First-principles data

Li-Mg compound LiMg₂ (space group P-3m1), +0.75% uniaxial strain along [11-20] / MEAM (force field) / volume 22.4 Å³ per atom
ordered RuGe₀.₂₅Si₀.₇₅ (space group R3), +3.6% biaxial strain in the (11-20) plane / PET-MAD-S 1.6+D3(BJ) (machine-learned potential) / volume 13.8 Å³ per atom
AlCu (space group R-3m) / PBE / volume 13.9 Å³ per atom [observed: AlCu (C2/m): volume = 14.03 Å³/atom (diffraction)]
rock-salt PbSe (space group Fm-3m), -0.8% uniaxial strain along [110] / GFN1-xTB (tight binding) / volume 25.9 Å³ per atom [observed: unstrained PbSe (Fm-3m): volume = 28.71 Å³/atom (diffraction)]
CN₃Ti₄ (space group Pmmm), +4.5% biaxial strain in the (001) plane / GFN1-xTB (tight binding) / volume 9.9 Å³ per atom
CdZn₂P₂ (cadmium zinc phosphide) (space group P-42m) / PBEsol / volume 19.4 Å³ per atom
Sr₃CdFe₂O₆ (strontium cadmium iron oxide) (space group C2/m), -1.6% biaxial strain in the (100) plane / PET-OMat-S (machine-learned potential) / volume 14.6 Å³ per atom
wurtzite InN, +0.75% biaxial strain in the (0001) plane / GFN1-xTB (tight binding) / volume 17.6 Å³ per atom [observed: unstrained InN (P63mc): volume = 15.39 Å³/atom (diffraction)]
Ge5SSe2Te2 (space group Cm) / LDA / volume 22.8 Å³ per atom
ordered Sn₀.₅Ge₀.₅S₂ (space group P3m1) / LDA / volume 20.3 Å³ per atom
Ga₂AlP₃ (gallium aluminum phosphide) (space group I-4m2), +2% biaxial strain in the (110) plane / GFN1-xTB (tight binding) / volume 22.5 Å³ per atom
Ru-Ni-Al compound RuNiAl₄ (space group R-3m), +1% biaxial strain in the (10-10) plane / PBEsol / volume 15.9 Å³ per atom
β-BiI / PBE+D3(BJ) / volume 39.4 Å³ per atom [observed: volume = 39.78 Å³/atom (diffraction)]
14H-CSi (space group P3m1), -0.8% biaxial strain in the (0001) plane / PBEsol / volume 10.2 Å³ per atom [observed: unstrained CSi (P3m1): volume = 10.35 Å³/atom (diffraction)]
TaAgAl2 (space group I4/mmm) / PBE / volume 16.8 Å³ per atom
PbSTeZn (space group P4/mmm) / PBEsol / volume 24.8 Å³ per atom
MnNiP2S6 (space group C2), -3.6% biaxial strain in the (001) plane / rev-vdW-DF2 / volume 17.9 Å³ per atom
Ge₂MoNbSi₂ (space group F222) / r²SCAN / volume 14.9 Å³ per atom
In₄SSeTe₂ (space group P3m1) / PBE+D3(BJ) / volume 31.8 Å³ per atom
orthorhombic FeS₂, -2% biaxial strain in the (001) plane / PET-OMAD-S (machine-learned potential) / volume 12.6 Å³ per atom [observed: unstrained FeS2 (Pnnm): volume = 13.61 Å³/atom (diffraction)]
AsGa₂In₂P₃ (space group Pm) / MACE-MPA-0 (machine-learned potential) / volume 24.4 Å³ per atom
La2MnSiO6 (space group P4/mmm) / MACE-MPA-0 (machine-learned potential) / volume 11.8 Å³ per atom
Lu2CdS4 (space group Fd-3m) / LDA / volume 22.9 Å³ per atom [observed: volume = 23.41 Å³/atom (diffraction)]
As₂MgSi (space group Pna2₁) / PET-OMat-S (machine-learned potential) / volume 24.2 Å³ per atom